First-principles data

We ran DFT-PBEsol on a (112̄0)-oriented ferroelectric LiTaO₃ surface in R3c, No. 161 (5.1 Å thick film) and found that its surface energy is 1.13 J m-2. We ran PET-MAD-S 1.6 (machine-learned potential) on a neutral Ge vacancy (site 2 of 2) in 4H-Ge in P63/mmc (32-atom cell, from the pure elements) and found that its E_f is 2.49 eV. We ran DFT (LDA) on a (001)-oriented monoclinic SnGeO₄ surface in P2₁/c, No. 14 (5.1 Å thick film) and found that its calculated band gap Eg is 0.93 eV. We ran DFT (r2SCAN) on the (100) surface of RbO in Immm (12.5 Å film) and found that its average nearest-neighbor distance ⟨dNN⟩ is 2.138 Å, its film thickness t from the outermost nuclear positions is 10.40 Å and its shortest nearest-neighbor distance is 1.516 Å. We ran MACE-MPA-0 (machine-learned potential) on monoclinic NbSbO₅ in Cc, No. 9 and found that its ΔEf is -2.08 eV atom⁻¹. When tetragonal SiGeO₄ in I4₁md, No. 109 is calculated with MACE-MPA-0+D3(BJ) (machine-learned potential), the volume per atom is 8.7 Å³/atom. When Nb2Se3SBr4 in Cm is calculated with PBE+D3(BJ) (remark: doubtful), the static k value is 8.0. We ran PET-OMat-S (machine-learned potential) on selenium-site chlorine (Cl_Se) (site 3 of 3) in trigonal TiSSe in P3m1, No. 156 (substituted fraction x = 1/12) (remark: doubtful: it includes the strain energy of another functional's geometry) and found that its substitutional energy is -1.15 eV. We ran r2SCAN+D3(BJ) on P substituting for Se (site 3 of 5) in Pt3TeSe5 in P3m1 (20% P) (remark: doubtful) and found that its lattice constant c is 15.36 Å. We ran DFT (r2SCAN) on a (112̄0)-oriented rhombohedral Si₂GeSn surface in R3m, No. 160 (8.2 Å slab, dangling bonds saturated with H) and found that its IP is 4.76 eV. When a (112̄0)-oriented hexagonal CaIn₂ surface in P6₃/mmc, No. 194 (4.9 Å thick film) is calculated with DFT-PBEsol (remark: doubtful), the electronic DOS in a window of about ±0.2 eV centered on the Fermi energy is 0.789 states/eV per atom. We ran DFT-PBEsol on a neutral nickel monovacancy (V_Ni) (site 1 of 2) in orthorhombic Ti₂CoNi₃Si₆ in Amm2, No. 38 (24-atom cell, μi = μi(pure element)) and found that its E_f is 2.14 eV. When orthorhombic CdZn₄SSe₄ in Imm2, No. 44 is calculated with DFT-PBE, the ΔEf is -0.70 eV atom⁻¹. We ran DFT-PBE on silicon-site antimony (Sb_Si) in orthorhombic TiSi₂O₆ in C222, No. 21 (25% Sb-doped) and found that its maximum site-projected spin moment is 0.406 Bohr magnetons. We ran DFT-PBE on the (100) surface of MoCo2B4 in Immm (7.6 Å film) and found that its electronic DOS in a window of about ±0.2 eV centered on the Fermi energy is 0.528 states/eV per atom. When a sheet of rhombohedral MoAsBr in R3m, No. 160 (1L) is calculated with PBE+D3(BJ), the average nearest-neighbor distance ⟨dNN⟩ is 2.585 Å, the separation of the outermost nuclei along the surface normal is 3.554 Å and the unit-cell edge length a is 3.255 Å. When zinc-blende InSb in F-43m is calculated with TPSS (remark: doubtful: it includes the strain energy of another functional's geometry), the ΔEf is -0.07 eV atom⁻¹. As measured, it has a formation enthalpy of -30.5 kJ/mol (zincblende, 300 K). When a (112̄0)-oriented α-MoB₂ surface in P6/mmm, No. 191 (10.6 Å thick film) is calculated with r2SCAN+rVV10, the electronic DOS in a window of about ±0.2 eV centered on the Fermi energy is 0.480 states/eV per atom. When a (101̄1)-oriented hexagonal close-packed Y surface (10.9 Å thick film) is calculated with vdW-DF-C09, the work function Φ is 2.46 eV. When Y (P63/mmc) is measured, the work function is 3.1 eV (photoelectric measurement). We ran HSE06@PBE on a (112̄0)-oriented trigonal Cd₃SeTe₂ surface in P3m1, No. 156 (9.2 Å thick film) and found that its calculated direct band gap is 1.944 eV. We ran DFT-PBEsol on hexagonal TaNb₂CN₂ in P6̄m2, No. 187 and found that its electronic DOS in a window of about ±0.4 eV centered on the Fermi energy is 0.386 states/eV per atom. When a neutral gallium monovacancy (V_Ga) (site 3 of 5) in monoclinic Ga₅As₄Sb in Cm, No. 8 (30-atom supercell) is calculated with HSE03 (remark: doubtful: the step to a band edge, which was taken from another method's bands, may not hold here), the calculated electronic gap between occupied and empty levels is 0.000 eV. We ran r2SCAN+D3(BJ) on monoclinic Ga₄Te₃S in Cm, No. 8 and found that its Voigt–Reuss–Hill shear modulus is 17.33 GPa, its E_Hill is 42.58 GPa and its Voigt-Reuss-Hill Poisson ratio ν_VRH is 0.228. When a sheet of Bi2Sb4TeSe8 is calculated with DFT (r2SCAN), the enthalpy of mixing from the two-dimensional end members Bi₂Sb₄Te₉ and Bi₂Sb₄Se₉ of the same structure type is 14.47 meV/atom.